Computed values

According to PBEsol, LaPdAuSn$_2$ intermetallic (P4/nmm) (under uniaxial strain of +0.75% in the [110] direction) has a mean atomic volume of 22.9 A^3/atom.

According to SevenNet-l3i5 (machine-learned potential), Nb$_5$MoCu$_4$ intermetallic (P4/mmm) has a mean atomic volume of 15.7 A^3/atom.

At the PET-MAD-S 1.6 (machine-learned potential) level, vanadium zinc nitride (V$_3$ZnN$_2$) (P6$_3$/mmc) shows a mean atomic volume of 10.6 A^3/atom.

At the PBEsol level, Mo$_7$Pt intermetallic (P4/mmm) shows a mean atomic volume of 15.4 A^3/atom.

According to r²SCAN+rVV10, WTe$_2$ (tungsten(IV) telluride) (P6$_3$mc) has a mean atomic volume of 25.6 A^3/atom.

At the SevenNet-l3i5 (machine-learned potential) level, Pd$_2$NiSn intermetallic (P4/mmm) shows a mean atomic volume of 15.5 A^3/atom.

As measured, C10H16N2O8Pd (P1) at ambient pressure has a volume of 8.65 Å³/atom (200 K, diffraction). According to rVV10, C$_{10}$H$_{16}$N$_2$O$_8$Pd (P1) (under an applied pressure of 0.5 GPa) has a mean atomic volume of 8.3 A^3/atom.

Measurements on C3H12GaN (R3m) find a volume of 9.78 Å³/atom (150 K, diffraction). At the HSE06+D3 level, C$_3$H$_{12}$GaN (R3m) shows a mean atomic volume of 9.3 A^3/atom.

At the PBEsol level, Al1 Fe1 Ge1 (I4mm) shows a mean atomic volume of 13.0 A^3/atom.

According to WC, In2Al2NP3 (P3m1) has a mean atomic volume of 20.2 A^3/atom.

According to PBEsol, Ba6MgHg (I4/mmm) has a mean atomic volume of 47.6 A^3/atom.

According to PBEsol, NaCaLuH6 (P-6) (+1.6% biaxial strain in the (11-20) plane) has a mean atomic volume of 10.8 A^3/atom.

At the HSE06 level, ordered InTe$_{0.5}$Se$_{0.5}$ (Fmmm) ((010) plane strained biaxially by -1.5%) shows a mean atomic volume of 30.5 A^3/atom.

According to PET-OMAD-S (machine-learned potential), indium tin selenide (In$_4$SnSe$_8$) (R3m) (under uniaxial strain of -1.5% in the [1$\bar{1}$00] direction) has a mean atomic volume of 26.6 A^3/atom.

According to r2SCAN, V$_2$FePt$_9$ intermetallic (P4/mmm) has a mean atomic volume of 14.8 A^3/atom.

According to PBEsol, ZrTaNbSb (I4/mmm) has a mean atomic volume of 19.3 A^3/atom.

At the rVV10 level, Cl2 Mg1 S1 Sr1 (P2/m) shows a mean atomic volume of 24.8 A^3/atom.

According to r²SCAN+D3(BJ), hexagonal Mo3ReS8 (P-6m2, no. 187) has a mean atomic volume of 17.8 A^3/atom.

At the r2SCAN level, MoNi5Al4 (P4/mmm) shows a mean atomic volume of 11.9 A^3/atom.

At the PBEsol level, LaPtPb2Si (I4mm) (-1.2% uniaxial strain along [110]) shows a mean atomic volume of 24.0 A^3/atom.

At the r2SCAN level, As4 Cd1 Ga4 Se1 (R3m) (under uniaxial strain of +2% in the [11$\bar{2}$0] direction) shows a mean atomic volume of 24.1 A^3/atom.

At the r2SCAN level, CsNaInBi intermetallic (R3m) shows a mean atomic volume of 42.1 A^3/atom.

According to LDA, Al1 As2 Ga3 N2 (R3m) has a mean atomic volume of 16.4 A^3/atom.

At the PET-OMat-S (machine-learned potential) level, Pt$_5$Ni$_4$Co intermetallic (P4/mmm) shows a mean atomic volume of 13.3 A^3/atom.